Simulation summary

DFT (r2SCAN) predicts that hexagonal Ba2 Mg12 Si7 in P-6 has a bandgap pressure coefficient α_P of -5.9 meV/GPa, a computed volumetric deformation potential of the energy gap of 0.32 eV, a computed volume deformation potential of the minimum direct band gap of 0.62 eV and a bulk modulus −V(∂P/∂V) of 54.2 GPa. r2SCAN+rVV10 gives monoclinic C5H8N4O3 in P21 a bandgap pressure coefficient α_P of -146 meV/GPa, a computed volumetric deformation potential of the energy gap of 2.11 eV, a computed volume deformation potential of the minimum direct band gap of 2.34 eV and a bulk modulus −V(∂P/∂V) of 14.5 GPa. r2SCAN+rVV10 predicts that orthorhombic La3 Sb1 Se6 in Cmc21 has a bandgap pressure coefficient α_P of -83.3 meV/GPa, a computed volumetric deformation potential of the energy gap of 3.92 eV and a bulk modulus −V(∂P/∂V) of 47.1 GPa. DFT (r2SCAN) gives perovskite cesium cadmium fluoride a bandgap pressure coefficient α_P of 34.6 meV/GPa, a computed volumetric deformation potential of the energy gap of -2.26 eV, a computed volume deformation potential of the minimum direct band gap of -6.74 eV and a bulk modulus −V(∂P/∂V) of 65.3 GPa. Experiment gives it a bulk modulus of 63.31 GPa (cubic perovskite, 298 K, adiabatic, from single-crystal elastic constants, ultrasonic pulse). DFT (r2SCAN) predicts that triclinic K1 Mo2 O8 Sb1 in P-1 has a bandgap pressure coefficient α_P of -34.1 meV/GPa, a computed volumetric deformation potential of the energy gap of 0.72 eV, a computed volume deformation potential of the minimum direct band gap of 0.80 eV and a bulk modulus −V(∂P/∂V) of 21.0 GPa. r2SCAN+rVV10 predicts that orthorhombic Hf1 S4 Sr2 in Pbam has a bandgap pressure coefficient α_P of -40.5 meV/GPa, a computed volumetric deformation potential of the energy gap of 2.43 eV, a computed volume deformation potential of the minimum direct band gap of 2.43 eV and a bulk modulus −V(∂P/∂V) of 59.9 GPa. r2SCAN+rVV10 predicts that monoclinic C12H8CuN8NiO4 in C2/c has a bandgap pressure coefficient α_P of -37.0 meV/GPa, a computed volumetric deformation potential of the energy gap of 0.46 eV, a computed volume deformation potential of the minimum direct band gap of 0.06 eV, a d ln μ/d ln V of the magnetic moment μ of -0.03 and a bulk modulus −V(∂P/∂V) of 12.4 GPa. DFT (r2SCAN) gives CaSiP2 in P41212 a bandgap pressure coefficient α_P of -10.1 meV/GPa, a computed volumetric deformation potential of the energy gap of 0.65 eV, a computed volume deformation potential of the minimum direct band gap of 0.65 eV and a bulk modulus −V(∂P/∂V) of 64.6 GPa. DFT (r2SCAN) gives 2H delafossite copper gallium oxide a bandgap pressure coefficient α_P of 27.4 meV/GPa, a computed volumetric deformation potential of the energy gap of -4.56 eV, a computed volume deformation potential of the minimum direct band gap of -5.39 eV and a bulk modulus −V(∂P/∂V) of 166 GPa. In experiments on CuGaO2 (delafossite, R-3m), the bulk modulus is 202 GPa (powder). DFT (r2SCAN) predicts that CsNaH2 in P4/nmm has a bandgap pressure coefficient α_P of 74.2 meV/GPa, a computed volumetric deformation potential of the energy gap of -1.04 eV, a computed volume deformation potential of the minimum direct band gap of 0.06 eV and a bulk modulus −V(∂P/∂V) of 14.0 GPa. r2SCAN+rVV10 predicts that monoclinic Ga2 I8 Pd1 in C2/m has a bandgap pressure coefficient α_P of -291 meV/GPa, a computed volumetric deformation potential of the energy gap of 2.75 eV, a computed volume deformation potential of the minimum direct band gap of 1.63 eV and a bulk modulus −V(∂P/∂V) of 9.5 GPa. DFT (r2SCAN) predicts that monoclinic Na6 S7 Sn2 in C2/c has a bandgap pressure coefficient α_P of 28.8 meV/GPa, a computed volumetric deformation potential of the energy gap of -0.70 eV, a computed volume deformation potential of the minimum direct band gap of -0.70 eV and a bulk modulus −V(∂P/∂V) of 24.4 GPa. r2SCAN+U predicts that VP2O6 in C2/c has a bandgap pressure coefficient α_P of 0.1 meV/GPa, a computed volumetric deformation potential of the energy gap of -0.01 eV, a computed volume deformation potential of the minimum direct band gap of -0.01 eV, a d ln μ/d ln V of the magnetic moment μ of 0.16 and a bulk modulus −V(∂P/∂V) of 87.4 GPa. r2SCAN+rVV10 gives monoclinic lead metavanadate (PbV2O6) in C2/m a bandgap pressure coefficient α_P of -17.8 meV/GPa, a computed volumetric deformation potential of the energy gap of 0.64 eV, a computed volume deformation potential of the minimum direct band gap of 0.55 eV and a bulk modulus −V(∂P/∂V) of 36.0 GPa. In the lab, PbV2O6 (Pnma) shows a bulk modulus of 86.1 GPa (synchrotron powder X-ray diffraction under pressure in neon). r2SCAN+rVV10 predicts that C6H2N2S2 in P-1 has a bandgap pressure coefficient α_P of -112 meV/GPa, a computed volumetric deformation potential of the energy gap of 1.52 eV, a computed volume deformation potential of the minimum direct band gap of 1.48 eV and a bulk modulus −V(∂P/∂V) of 13.5 GPa. DFT (r2SCAN) predicts that monoclinic lithium copper pyrophosphate (Li2CuP2O7) in C2/c has a bandgap pressure coefficient α_P of 19.6 meV/GPa, a computed volumetric deformation potential of the energy gap of -0.86 eV, a computed volume deformation potential of the minimum direct band gap of -0.84 eV, a d ln μ/d ln V of the magnetic moment μ of 0.02 and a bulk modulus −V(∂P/∂V) of 43.9 GPa.